Computed values

orthorhombic thorium monosilicide (ThSi) [No. 62] by B3LYP -> ΔEf -0.67 eV per atom; vs experiment: formation enthalpy = -126 kJ/mol (298 K)
hauerite (manganese disulfide) by BEEF-vdW -> volume 19.0 A^3/atom; vs experiment: volume = 18.76 Å³/atom (diffraction)
Cu2ZnSnSe4 [I-42m] by DFT-PBE -> volume 23.9 A^3/atom; vs experiment: volume = 22.93 Å³/atom (diffraction)
rhombohedral chromia (Cr2O3) [No. 167] by DFT-r2SCAN -> cohesive energy E_coh 5.52 eV per atom; vs experiment: cohesive energy = 2680.4 kJ/mol (298 K)
tetragonal LaAu2Ge2 [No. 139] by SCAN -> longitudinal acoustic velocity (vL) 3.72 km s⁻¹, transverse sound velocity 1.80 km s⁻¹, Debye temperature 218 K
Ca12Al14O33 [I-4] by HSEsol (remark: without LO-TO splitting) -> ω_max(Γ) 946 1/cm
Li2MoO3(TeO3) [P21/c], on the r2SCAN structure by G0W0 from r2SCAN -> calculated minimum direct band gap 5.28 eV
rock-salt cesium fluoride, structure relaxed with r2SCAN+D4 by DFT-r2SCAN -> optical dielectric constant 2.28; vs experiment: electronic permittivity = 2.16
luberoite (Pt5Se4) by OFR2 -> ΔEf -0.35 eV per atom; vs experiment: formation enthalpy = -265.4 kJ/mol (298 K)
orthorhombic lanthanum rhodate by r2SCANh -> calculated E_gap 1.73 eV; vs experiment: band gap = 1.6 eV
tetragonal Tl6SI4 [No. 128] by r2SCANh -> length of lattice vector a 9.328 angstrom, unit-cell edge length c 9.859 angstrom; vs experiment: a = 9.176, c = 9.588 Å (293 K, diffraction)
rock-salt europium selenide by r2SCAN+rVV10 (remark: the same as without the splitting, since it is a metal in r²SCAN+rVV10) -> highest vibrational frequency at Γ including longitudinal-transverse optical splitting 141 1/cm; vs experiment: zone-centre LO phonon = 189 cm⁻¹ (cubic, 2 K, IR measurement)
CoNb2O6 [Pbcn] by DFT-r2SCAN -> net spin moment 0.33 Bohr magnetons per atom
matlockite-type BaClF [P4/nmm] by HSE06+D3 -> calculated E_gap 6.78 eV
Heusler Pd2HfIn by LAK -> length of lattice vector a 6.657 angstrom; vs experiment: a = 6.534 Å (polycrystal, powder X-ray diffraction)
rock-salt YSb [Fm-3m] by B3LYP -> volume 30.9 A^3/atom; vs experiment: volume = 29.28 Å³/atom (diffraction)
γ'-molybdenum monocarbide [No. 194] by DFT-HSE06 -> K0 377 GPa
GdPdBi [F-43m] by rev-vdW-DF2 (remark: in its own antiferromagnetic order) -> net spin moment 0.00 Bohr magnetons per atom
tetragonal lanthanum oxybromide (LaOBr) [No. 129] by r2SCAN+rVV10 -> length of lattice vector a 4.144 angstrom, unit-cell edge length c 7.410 angstrom; vs experiment: a = 4.145, c = 7.359 Å (PbFCl type)
zinc oxide (ZnO) by PBE0 -> Debye temperature 422 K; vs experiment: Debye temperature = 416 K (wurtzite, calorimetric, low-temperature limit)
hcp zinc [No. 194] by optB88-vdW -> K0 59 GPa; vs experiment: bulk modulus = 59.8 GPa (hcp, isothermal)
rock-salt RbF [Fm-3m] by r2SCAN+rVV10 -> longitudinal acoustic velocity (vL) 3.63 km s⁻¹, transverse sound velocity 1.91 km s⁻¹, Debye temperature 219 K; vs experiment: longitudinal speed of sound = 3.416 km/s (rock salt, 295 K, Hill average of single-crystal constants, ultrasonic pulse), transverse speed of sound = 1.82 km/s (rock salt, polycrystal), Debye temperature = 212 K (NaCl structure, 298 K, from elastic constants, from room-temperature elastic constants)
Ca3Al2Si3O12 garnet by AM05 -> length of lattice vector a 11.863 angstrom; vs experiment: a = 11.85 Å (grossularite)
PbBrF [P4/nmm] by DFT-PBE -> length of lattice vector a 4.143 angstrom, unit-cell edge length c 8.590 angstrom; vs experiment: a = 4.188, c = 7.605 Å (tetragonal)